Simulation summary

Br6 Cl1 I1 Mg2 Rb4 (C2/m, No. 12) by EV93 (remark: doubtful) -> orientationally averaged effective hole mass (harmonic average) 1.126 m0
FeSi-type RuSi by PBE0 -> theoretical Eg 1.40 eV; vs experiment: band gap = 0.26 eV (electrical transport)
Zr2PdH2 (I4/mmm) by PBEsol+DMFT -> largest lasting magnetic moment of any d shell in the paramagnetic regime 0.021 Bohr magnetons, largest instantaneous d-shell moment m_inst 0.807 Bohr magnetons, mass enhancement m*/m 1.006
Hf2TiNbN4 (I-4m2) by DFT-r2SCAN -> enthalpy of formation -1.70 eV per atom
Nb5Mn (P4/mmm), (101) surface, 9.1 Å film by HISS -> average DOS within approximately ±0.2 eV of the Fermi level 0.692 states/eV per atom
B1 P1 Ta2 (P6_3/mmc, No. 194), (11-20) face, 5.0 Å thin film by r2SCAN+SOC -> work function 4.38 eV
Pb1 Sn1 Te2 (C2/m, No. 12) by DFT-PBEsol -> lattice parameter along the a axis 7.794 Å, b lattice parameter 4.507 Å, cell parameter along the c axis 22.06 Å, D_calc 7.471 g cm⁻³, average nearest-neighbor distance 3.174 Å, average nearest-neighbor distance around Te (CN = 6) 3.185 Å
C1 Ge1 Si2 (Pm, No. 6), neutral vacant Si site (Va_Si) (site 8 of 8), 32 atoms/cell by AM05 -> average DOS within approximately ±0.4 eV of the Fermi level 0.153 states/eV per atom